compound & space group & case & method & remark & result & experiment \\
\hline
chalcopyrite silver aluminum ditelluride & - & biaxially strained by -3% in the (100) plane & HSE & - & c-axis length 11.74 Å; volumetric mass density 5.395 g cm⁻³; mean NN distance 2.655 Å; smallest first-neighbour distance of aluminum 2.608 Å; d_max from Al to its first coordination shell 2.616 Å; relative change in the (100) interplanar spacing 3.621 % & unstrained AgAlTe2 (I-42d): c = 11.85 Å \\
GaAl4N2P3 & R3m & +0.8% biaxial strain in the (10-10) plane & r²SCAN & - & c-axis length 44.53 Å; volumetric mass density 3.010 g cm⁻³; mean NN distance 2.105 Å; smallest first-neighbour distance of nitrogen 1.873 Å; d_max from N to its first coordination shell 2.149 Å; relative change in the (10-10) interplanar spacing -0.595 % & - \\
KYIn2Cl6 & R3 & - & HSE & doubtful: two programs disagree under PBEsol & c-axis length 19.56 Å & - \\
β-uranium disilicide & P6/mmm, hexagonal & biaxially strained by +1% in the (10-10) plane & GGA-PBEsol & - & c-axis length 3.793 Å; volumetric mass density 9.302 g cm⁻³; mean NN distance 2.521 Å; smallest first-neighbour distance of uranium 2.964 Å; d_max from U to its first coordination shell 3.000 Å; relative change in the (10-10) interplanar spacing -1.008 % & unstrained USi2 (β, hexagonal, P6/mmm): a = 4.028, c = 3.852 Å (X-ray diffraction), density 9.25 g/cm³ (X-ray density) \\
CuAg & P4/mmm, tetragonal & +2% axial strain in the [100] direction & r²SCAN & - & c-axis length 3.586 Å; volumetric mass density 9.824 g cm⁻³; mean NN distance 2.694 Å; smallest first-neighbour distance of copper 2.694 Å; d_max from Cu to its first coordination shell 2.866 Å; mean transverse normal strain -0.782 % & unstrained CuAg (amorphous): density 9.75 g/cm³ (metallic glass) \\
Cu4MgP2 & R-3m, rhombohedral & +2% axial strain in the [11-20] direction & r²SCAN & - & c-axis length 20.96 Å; volumetric mass density 5.894 g cm⁻³; mean NN distance 2.388 Å; smallest first-neighbour distance of magnesium 2.796 Å; d_max from Mg to its first coordination shell 3.007 Å; mean transverse normal strain -0.739 % & - \\
AgPtF6 & R-3, rhombohedral & +2% axial strain in the [1-100] direction & r²SCAN & - & c-axis length 14.60 Å; volumetric mass density 6.337 g cm⁻³; mean NN distance 1.975 Å; smallest first-neighbour distance of fluorine 1.934 Å; d_max from F to its first coordination shell 1.936 Å; mean transverse normal strain -0.743 % & - \\
Al3NiCuPt3 & I4mm, tetragonal & biaxially strained by -1% in the (100) plane & r²SCAN & - & c-axis length 14.36 Å; volumetric mass density 11.82 g cm⁻³; mean NN distance 2.508 Å; smallest first-neighbour distance of nickel 2.501 Å; d_max from Ni to its first coordination shell 2.851 Å; relative change in the (100) interplanar spacing 1.030 % & - \\
tetragonal AGS & - & biaxially strained by -0.8% in the (100) plane & HSE & - & c-axis length 10.37 Å; volumetric mass density 4.651 g cm⁻³; mean NN distance 2.354 Å; smallest first-neighbour distance of silver 2.562 Å; d_max from Ag to its first coordination shell 2.565 Å; relative change in the (100) interplanar spacing 1.030 % & unstrained AgGaS2 (I-42d): c = 10.28 Å; unstrained AgGaS2 (chalcopyrite, I-42d): density 4.7 g/cm³ (298 K) \\
SnNS3 & R-3 & -3.6% uniaxial strain along [11-20] & r2SCAN+rVV10 & - & c-axis length 21.73 Å; volumetric mass density 3.819 g cm⁻³; mean NN distance 1.888 Å; smallest first-neighbour distance of nitrogen 1.681 Å; d_max from N to its first coordination shell 1.705 Å; mean transverse normal strain 1.677 % & - \\
CdCl2 & R-3m & - & rev-vdW-DF2 & doubtful & c-axis length 17.40 Å & c = 17.457 Å (CdCl2 type) \\
ZnMg2O3 & I4/mmm, tetragonal & biaxially strained by +0.5% in the (100) plane & GGA-PBEsol & - & c-axis length 12.74 Å; volumetric mass density 4.694 g cm⁻³; mean NN distance 2.114 Å; smallest first-neighbour distance of magnesium 2.109 Å; d_max from Mg to its first coordination shell 2.121 Å; relative change in the (100) interplanar spacing -0.286 % & - \\
Ge2PbSe2Te2 & C2/m, monoclinic & - & rev-vdW-DF2 & doubtful & c-axis length 10.49 Å & - \\
SnZnMn6N2 & P4/mmm, tetragonal & +3% axial strain in the [100] direction & r²SCAN & - & c-axis length 8.021 Å; volumetric mass density 6.770 g cm⁻³; mean NN distance 2.175 Å; smallest first-neighbour distance of nitrogen 1.977 Å; d_max from N to its first coordination shell 2.074 Å; mean transverse normal strain -0.671 % & - \\
zinc molybdenum oxide & I41/a, tetragonal & - & GGA-PBEsol & doubtful & c-axis length 11.48 Å & - \\
Sn7Ge7Si2 & P3m1, trigonal & biaxially strained by -2% in the (10-10) plane & r²SCAN & - & c-axis length 27.45 Å; volumetric mass density 5.407 g cm⁻³; mean NN distance 2.522 Å; smallest first-neighbour distance of silicon 2.365 Å; d_max from Si to its first coordination shell 2.602 Å; relative change in the (10-10) interplanar spacing 1.125 % & - \\
TlKCl4 & I41/a, tetragonal & biaxially strained by +3% in the (100) plane & HSE & - & c-axis length 16.18 Å; volumetric mass density 3.200 g cm⁻³; mean NN distance 2.583 Å; smallest first-neighbour distance of chlorine 2.446 Å; d_max from Cl to its first coordination shell 2.448 Å; relative change in the (100) interplanar spacing -2.657 % & unstrained TlKCl4 (I41/a): a = 6.892, c = 15.327 Å (diffraction) \\
stannic sulfide & P63/mmc, hexagonal & - & r2SCAN+D3(BJ) & doubtful: two programs disagree under rev-vdW-DF2 & c-axis length 12.33 Å & - \\
BiSbAs2 & R3m, rhombohedral & - & rev-vdW-DF2 & doubtful & c-axis length 23.79 Å & - \\
C6H9FO4 & P212121, orthorhombic & - & r2SCAN+D3(BJ) & doubtful: two programs disagree under rVV10 & c-axis length 11.53 Å & a = 7.357, b = 8.286, c = 11.789 Å (150 K, diffraction, on the paper's own axes) \\
strontium dichloride & P-3m1, trigonal & - & HSE06+D3 & doubtful: two programs disagree under rev-vdW-DF2 & c-axis length 5.794 Å & - \\
Al7P4Sb3 & R3, rhombohedral & biaxially strained by -3% in the (11-20) plane & HSE & - & c-axis length 9.676 Å; volumetric mass density 3.513 g cm⁻³; mean NN distance 2.400 Å; smallest first-neighbour distance of antimony 2.588 Å; d_max from Sb to its first coordination shell 2.638 Å; relative change in the (11-20) interplanar spacing 2.096 % & - \\
Al3Ni2 & I4/mmm, tetragonal & +1.2% axial strain in the [100] direction & r²SCAN & - & c-axis length 14.10 Å; volumetric mass density 5.287 g cm⁻³; mean NN distance 2.460 Å; smallest first-neighbour distance of aluminum 2.437 Å; d_max from Al to its first coordination shell 3.001 Å; mean transverse normal strain -0.507 % & unstrained Al3Ni2 (P-3m1): density 4.9 g/cm³ \\
MnCo4Al5 & P4/mmm & +1.5% uniaxial strain along [100] & GGA-PBEsol & - & c-axis length 14.38 Å; volumetric mass density 6.115 g cm⁻³; mean NN distance 2.457 Å; smallest first-neighbour distance of aluminum 2.447 Å; d_max from Al to its first coordination shell 3.130 Å; mean transverse normal strain -0.453 % & - \\